DFT results

Ni2B3 [P63/mmc] by r²SCAN => density of states within about 0.2 eV of the Fermi level 0.385 states/eV per atom, shear modulus (Hill average) 99.82 GPa, Young's modulus (Hill average) 263.3 GPa, elastic constant C11 308.3 GPa, elastic constant C12 191.9 GPa, elastic constant C13 190.5 GPa
WTaC2 [Imm2], lattice fixed to that of TaWN2 by AM05 => density of states within about 0.2 eV of the Fermi level 0.590 states/eV per atom
HfZr3CN3 [P4/mmm] by HSE06 => density of states within about 0.2 eV of the Fermi level 0.230 states/eV per atom, shear modulus (Hill average) 190.4 GPa, Young's modulus (Hill average) 462.3 GPa, elastic constant C11 563.5 GPa, elastic constant C12 121.5 GPa, elastic constant C13 122.2 GPa
GaZnCd4N2 [P-6m2], lattice fixed to that of Co4ZnGaN2 by r²SCAN => density of states within about 0.2 eV of the Fermi level 0.393 states/eV per atom, shear modulus (Hill average) 77.57 GPa, Young's modulus (Hill average) 223.1 GPa, elastic constant C11 605.2 GPa, elastic constant C12 555.9 GPa, elastic constant C13 596.1 GPa
ScP [P63/mmc] by PBEsol => density of states within about 0.2 eV of the Fermi level 0.176 states/eV per atom, mean Fermi velocity 5.060 10⁵ m/s, shear modulus (Hill average) 65.52 GPa, Young's modulus (Hill average) 161.9 GPa, elastic constant C11 162.6 GPa, elastic constant C12 63.78 GPa
ordered Hf2In0.5Al0.5 [Cmmm] by r²SCAN => density of states within about 0.2 eV of the Fermi level 0.371 states/eV per atom
MgPt2Al [P4/mmm], +1% uniaxial strain along [001] by LDA => density of states within about 0.2 eV of the Fermi level 0.284 states/eV per atom, mean Fermi velocity 7.449 10⁵ m/s, energy relative to the unstrained cell 0.401 meV/atom, uniaxial stress, positive in tension 1.315 GPa
Au3Cu2 [R-3m], on the lattice of Pt3Cu2 by PBEsol => density of states within about 0.2 eV of the Fermi level 0.280 states/eV per atom
MnZr2Si2 [C2/m] by vdW-DF3-opt1 => density of states within about 0.2 eV of the Fermi level 0.801 states/eV per atom
AlW4GeC2 [P-6m2] by HSEsol => density of states within about 0.2 eV of the Fermi level 0.411 states/eV per atom, shear modulus (Hill average) 110.3 GPa, Young's modulus (Hill average) 287.2 GPa, elastic constant C11 364.8 GPa, elastic constant C12 117.7 GPa, elastic constant C13 210.2 GPa
O [I4/mmm], at 6 GPa by rev-vdW-DF2 => density of states within about 0.2 eV of the Fermi level 0.365 states/eV per atom, mean Fermi velocity 5.840 10⁵ m/s
Co4WAl5 [P4/mmm] by PBEsol => density of states within about 0.2 eV of the Fermi level 0.543 states/eV per atom, shear modulus (Hill average) 85.59 GPa, Young's modulus (Hill average) 223.7 GPa, elastic constant C11 347.4 GPa, elastic constant C12 87.78 GPa, elastic constant C13 173.9 GPa
MnZr3Sc3Sb2 [P-62m], at 3 GPa by r²SCAN => density of states within about 0.2 eV of the Fermi level 0.876 states/eV per atom, spin polarisation near the Fermi level 27.00 %, largest spin moment on one atom 2.126 μB
PtNb2Te6 [C2/m], at 2 GPa by rev-vdW-DF2 => density of states within about 0.2 eV of the Fermi level 0.261 states/eV per atom
NiAs-type AlAs [P63/mmc], (0001) plane strained biaxially by +1% by HSE06 => density of states within about 0.2 eV of the Fermi level 0.131 states/eV per atom, energy relative to the unstrained cell 1.722 meV/atom, mean in-plane stress, positive in tension 1.664 GPa
MgSn3N [Pm-3m] by r²SCAN+SOC => density of states within about 0.2 eV of the Fermi level 0.829 states/eV per atom
Li4EuP3 [P4/mmm] by r²SCAN => density of states within about 0.2 eV of the Fermi level 0.364 states/eV per atom, spin polarisation near the Fermi level 22.10 %, shear modulus (Hill average) 38.67 GPa, Young's modulus (Hill average) 90.59 GPa, elastic constant C11 104.3 GPa, elastic constant C12 26.26 GPa
InLaCa2Si [I4mm], biaxially strained by -1.5% in the (001) plane, cell otherwise fixed by v2-sregTM => density of states within about 0.2 eV of the Fermi level 0.979 states/eV per atom
L12 InPt3 [Pm-3m], under uniaxial strain of -1.6% in the [110] direction by OFR2 => density of states within about 0.2 eV of the Fermi level 0.734 states/eV per atom, mean Fermi velocity 4.047 10⁵ m/s, energy relative to the unstrained cell 2.864 meV/atom, uniaxial stress, positive in tension -3.808 GPa
TaLa2MgO6 [R-3], (11-20) plane strained biaxially by -2% by r²SCAN => density of states within about 0.2 eV of the Fermi level 0.379 states/eV per atom, energy relative to the unstrained cell 9.813 meV/atom, mean in-plane stress, positive in tension -6.335 GPa
CoRh [Pm-3m] by PBEsol => density of states within about 0.2 eV of the Fermi level 1.617 states/eV per atom, mean Fermi velocity 2.879 10⁵ m/s, spin polarisation near the Fermi level -56.94 %, largest spin moment on one atom 2.027 μB, energy relative to the C2/m structure 137.2 meV/atom
PtTi2Te6 [C2/m], at 6 GPa by HSE06+D3(BJ) (remark: doubtful: this method may have relaxed the cell to another structure than the given one) => density of states within about 0.2 eV of the Fermi level 0.333 states/eV per atom
La2TiZnSb2O2 [P-4m2] by vdW-DF-cx => density of states within about 0.2 eV of the Fermi level 0.611 states/eV per atom
BiCrO3 [Pm-3m] by r²SCAN (remark: not the ground state) => density of states within about 0.2 eV of the Fermi level 0.065 states/eV per atom, spin polarisation near the Fermi level 83.37 %, largest spin moment on one atom 2.445 μB [lab value: BiCrO3 (monoclinic distorted perovskite, C2/c): ordered moment = 2.55 μB (powder, for Cr, neutron diffraction)]